Simulation summary

Task: estimate the r²SCAN+rVV10 result for MoReP2Cl2 (space group Cm).
Answer: density of states within about 0.2 eV of the Fermi energy 0.431 states/eV per atom

Q: What does GGA-PBEsol give for NiPt (space group R$\bar{3}$m) (uniaxial [0001] strain of +2.4%)?
A: The density of states within about 0.2 eV of the Fermi energy is 1.497 states/eV per atom, the mean Fermi velocity ⟨v$_F$⟩ is 3.344 10⁵ m/s, the spin polarization ratio near the Fermi energy is -67.90 %, the largest single-site spin moment (m$_{max}$) is 0.790 μB, the energy relative to the unstrained structure is 7.743 meV per atom and the applied uniaxial stress (σ > 0 for tension) is 7.734 GPa.
Experiment gives unstrained Ni0.5Pt0.5 (alloy, Fm-3m) an ordered moment of 0.28 μB (for Ni, magnetic diffuse neutron scattering).

Q: What does GGA-PBEsol give for HfNbN2 (space group P-6m2)?
A: The density of states within about 0.2 eV of the Fermi energy is 0.339 states/eV per atom and the mean Fermi velocity ⟨v$_F$⟩ is 4.702 10⁵ m/s.

Task: estimate the r2SCAN meta-GGA result for BSb (space group Pm-3m).
Answer: density of states within about 0.2 eV of the Fermi energy 0.455 states/eV per atom and mean Fermi velocity ⟨v$_F$⟩ 14.35 10⁵ m/s

Q: What does GGA-PBEsol give for HfGeSi (space group Fdd2) (in the TiGeSi lattice)?
A: The density of states within about 0.2 eV of the Fermi energy is 0.273 states/eV per atom.

Q: What does r2SCAN meta-GGA give for ScZrRu$_3$Ni$_3$ (space group P$\bar{4}$m2) (2.5 GPa)?
A: The density of states within about 0.2 eV of the Fermi energy is 0.911 states/eV per atom.

Q: What does SCAN give for HfRh$_3$ (space group Pm$\bar{3}$m) (8 GPa)?
A: The density of states within about 0.2 eV of the Fermi energy is 0.730 states/eV per atom and the mean Fermi velocity ⟨v$_F$⟩ is 4.934 10⁵ m/s.

Task: estimate the GGA-PBE result for ordered Pt$_3$In$_{0.5}$Al$_{0.5}$ (space group P4/mmm) (1.5 GPa).
Answer: density of states within about 0.2 eV of the Fermi energy 0.718 states/eV per atom

Task: estimate the GGA-PBEsol result for TaNbTe$_5$ (space group Pm).
Answer: density of states within about 0.2 eV of the Fermi energy 0.713 states/eV per atom

Q: What does GGA-PBE give for Zr2W3N5 (space group R-3m) (on the lattice of Zr2V3N5)?
A: The density of states within about 0.2 eV of the Fermi energy is 0.448 states/eV per atom.

Task: estimate the GGA-PBE result for Pt (space group Fm$\bar{3}$m).
Answer: density of states within about 0.2 eV of the Fermi energy 1.887 states/eV per atom, mean Fermi velocity ⟨v$_F$⟩ 4.047 10⁵ m/s, Hill shear modulus 56.37 GPa, Hill Young's modulus E$_H$ 157.2 GPa, elastic constant C$_{11}$ 307.9 GPa and elastic constant C$_{12}$ 219.3 GPa
Measurements on it find a shear modulus of 61 GPa (fcc, commercial purity), a Young's modulus of 170 GPa (polycrystal, wire), a C11 of 348.7 GPa (single crystal, 300 K, inelastic X-ray scattering) and a C12 of 250.7 GPa (fcc, 298 K).

Q: What does GGA-PBEsol give for CrPbSTe (space group R3m) (remark: not the ground state)?
A: The density of states within about 0.2 eV of the Fermi energy is 0.454 states/eV per atom, the mean Fermi velocity ⟨v$_F$⟩ is 4.968 10⁵ m/s, the spin polarization ratio near the Fermi energy is 36.60 % and the largest single-site spin moment (m$_{max}$) is 2.720 μB.

Task: estimate the GGA-PBE result for CaAu$_2$ZrSe$_4$ (space group I$\bar{4}$m2).
Answer: density of states within about 0.2 eV of the Fermi energy 0.295 states/eV per atom

Q: What does optB88-vdW give for Sn$_3$Ge$_2$C (space group P3m1) ((0001) biaxial strain, ε = -3.6%)?
A: The density of states within about 0.2 eV of the Fermi energy is 0.296 states/eV per atom, the energy relative to the unstrained structure is 25.46 meV per atom and the average in-plane stress (tensile positive) is -4.919 GPa.

Q: What does GGA-PBEsol give for Fe3PtNi4 (space group R-3m) (+0.75% biaxial strain in the (0001) plane)?
A: The density of states within about 0.2 eV of the Fermi energy is 1.002 states/eV per atom, the spin polarization ratio near the Fermi energy is -67.94 %, the largest single-site spin moment (m$_{max}$) is 2.648 μB, the energy relative to the unstrained structure is 1.488 meV per atom and the average in-plane stress (tensile positive) is 3.250 GPa.

Task: estimate the GGA-PBE result for Eu3GaO (space group Pm-3m) (+3% uniaxial strain along [111], other dimensions held) (remark: doubtful).
Answer: density of states within about 0.2 eV of the Fermi energy 1.999 states/eV per atom and spin polarization ratio near the Fermi energy 55.02 %

Q: What does GGA-PBEsol give for CoCuSi$_2$ (space group Pmn2$_1$)?
A: The density of states within about 0.2 eV of the Fermi energy is 0.386 states/eV per atom.

Q: What does GGA-PBE give for CoSi (space group Pmmn)?
A: The density of states within about 0.2 eV of the Fermi energy is 0.604 states/eV per atom, the mean Fermi velocity ⟨v$_F$⟩ is 2.851 10⁵ m/s, the spin polarization ratio near the Fermi energy is 5.03 % and the largest single-site spin moment (m$_{max}$) is 0.446 μB.

Task: estimate the GGA-PBE result for CuInB$_2$C$_2$ (space group P$\bar{3}$m1).
Answer: density of states within about 0.2 eV of the Fermi energy 0.184 states/eV per atom

Q: What does LAK give for ordered Ta$_{0.5}$Nb$_{0.5}$Mo (space group Pmmm) (+3% shear deformation between [010] and [001])?
A: The density of states within about 0.2 eV of the Fermi energy is 0.734 states/eV per atom, the mean Fermi velocity ⟨v$_F$⟩ is 6.183 10⁵ m/s, the energy relative to the unstrained structure is 4.896 meV per atom and the tangential stress is 2.893 GPa.

Task: estimate the r2SCAN meta-GGA result for Hf$_2$V (space group P$\bar{3}$m1) ((0001) biaxial strain, ε = -1%).
Answer: density of states within about 0.2 eV of the Fermi energy 0.872 states/eV per atom

Q: What does GGA-PBE give for TiPtSi$_2$ (space group Pmn2$_1$)?
A: The density of states within about 0.2 eV of the Fermi energy is 0.433 states/eV per atom.

Q: What does PBEsol+SOC give for Cs3Sr (space group Pm-3m)?
A: The density of states within about 0.2 eV of the Fermi energy is 1.290 states/eV per atom and the mean Fermi velocity ⟨v$_F$⟩ is 3.182 10⁵ m/s.

Task: estimate the r2SCAN meta-GGA result for Ba$_2$NbSnO$_6$ (space group P4/mmm) (remark: doubtful).
Answer: density of states within about 0.2 eV of the Fermi energy 0.264 states/eV per atom